With HSE, we obtain for AlGa3P2Sb2 (space group C2) a calculated lowest direct bandgap of 1.758 eV.

With MN15, we obtain for chalcopyrite-type BeSiP2 a calculated lowest direct bandgap of 3.148 eV.

Calculations on Be2Zn3S5 (space group R3m) with HSE yield a calculated lowest direct bandgap of 4.059 eV.

With HISS, we obtain for FrRbAg2Te2 (space group P-3m1) a calculated lowest direct bandgap of 1.537 eV, a directionally averaged hole effective mass (harmonic mean) of 0.229 mₑ, a Voigt–Reuss–Hill shear modulus of 14.50 GPa, a VRH Young's modulus of 36.35 GPa, an elastic stiffness constant C11 of 61.33 GPa and an elastic stiffness constant C12 of 25.14 GPa.

With TASK, we obtain for In4PAs2Sb (space group I-4) a calculated lowest direct bandgap of 0.625 eV.

Calculations on GaAsSSe3 (space group P1) (on the lattice of InAsSSe3) with r²SCAN0 yield a calculated lowest direct bandgap of 3.382 eV.

Calculations on BeZn5SSe5 (space group Pm) (at p = 1 GPa) with HSE yield a calculated lowest direct bandgap of 2.817 eV.

With LDA (VWN), we obtain for Ca3PbSe4 (space group Pmmm) a calculated lowest direct bandgap of 1.937 eV.

With CAM-B3LYP, we obtain for BaCa2MgSi2O8 (space group P-3) a calculated lowest direct bandgap of 10.36 eV.

Calculations on HgCN2 (mercuric cyanamide) (space group P21/c) (biaxially strained by +3% in the (010) plane) with OFR2 yield a calculated lowest direct bandgap of 2.196 eV.

With HSE, we obtain for ordered Mg0.2Cd0.8Te (space group I-4m2) a calculated lowest direct bandgap of 1.818 eV.

With HSE06+D3, we obtain for InSiTe3 (space group P-31m) a calculated lowest direct bandgap of 1.316 eV.

Calculations on SnCdSe2 (space group P63mc) (in the SnZnSe2 lattice) with DFT-LDA (remark: doubtful: the gap is so narrow that the bands may be crossed or inverted) yield a calculated lowest direct bandgap of 1.059 eV.

With HSE, we obtain for BaGe2I6 (space group R-3m) a calculated lowest direct bandgap of 2.718 eV.

Calculations on MgLi2SiTe4 (space group I-42m) with HSE yield a calculated lowest direct bandgap of 2.261 eV.

With HSE, we obtain for ordered In0.8Al0.2As (space group I-4) a calculated lowest direct bandgap of 0.863 eV and a directionally averaged hole effective mass (harmonic mean) of 0.119 mₑ.

With HSE, we obtain for LaPbSbO6 (space group P312) (+1% biaxial strain in the (11-20) plane) a calculated lowest direct bandgap of 3.770 eV.

Calculations on Ga4P3As (space group P3m1) with r²SCAN yield a calculated lowest direct bandgap of 1.391 eV.

Calculations on InGa2Al2As5 (space group Cm) with evGW@r²SCAN yield a calculated lowest direct bandgap of 1.883 eV.

With r²SCAN, we obtain for Nb2FePtSn2 (space group I-42d) (biaxially strained by -1.5% in the (100) plane) a calculated lowest direct bandgap of 0.796 eV.

Calculations on ordered Mg0.75Zn0.25O (space group Pmm2) (at p = 16 GPa) with HSE yield a calculated lowest direct bandgap of 5.100 eV.

With r²SCAN+rVV10, we obtain for ordered Sn0.8Ge0.2Se (space group I4) a calculated lowest direct bandgap of 0.531 eV.

Calculations on epsilon-indium(II) selenide with M06-HF yield a calculated lowest direct bandgap of 5.882 eV. Experiment gives it a band gap of 1.31 eV (4 K, near-band-edge photoluminescence peak).

With HSE06+D3(BJ), we obtain for C6N6O3 (space group P63/m) (at 1 GPa) a calculated lowest direct bandgap of 3.623 eV.

With evGW@r²SCAN, we obtain for orthorhombic barium silicide (space group Pnma) (+1.6% equibiaxial strain in (010), other strain components zero) a calculated lowest direct bandgap of 1.756 eV. As measured, BaSi2 (Pnma) has a smallest direct gap of 1.39 eV (film, 500 nm, 295 K, direct absorption edge from photocurrent spectrum).

With DD-RSH-CAM, we obtain for ordered Ga0.75Al0.25N (space group I-42m) (biaxially strained by +2.4% in the (001) plane) a calculated lowest direct bandgap of 3.770 eV. Experimentally, Ga0.75Al0.25N (alloy, P63mc) has a band gap of 3.95 eV (film, 106 nm, 300 K, spectroscopic ellipsometry).

With optB88-vdW, we obtain for HfSSe (space group P3m1) (+2% equibiaxial strain in (0001), other strain components zero) a calculated lowest direct bandgap of 1.099 eV.

Calculations on ordered AlP0.8As0.2 (space group I-4) (at p = 1.5 GPa) with RS-DDH yield a calculated lowest direct bandgap of 2.608 eV.

With optB88-vdW, we obtain for Na4BaP2 (space group R-3m) a calculated lowest direct bandgap of 0.993 eV.

With MN12-SX, we obtain for Al3PAs2 (space group Imm2) (at 2 GPa) a calculated lowest direct bandgap of 2.324 eV.

With DD-PBE0, we obtain for CsNaSe (space group P-6m2) a calculated lowest direct bandgap of 3.175 eV.

Calculations on HgCd2S2Se (space group R3m) with r²SCAN+D3(BJ)-ATM yield a calculated lowest direct bandgap of 0.470 eV.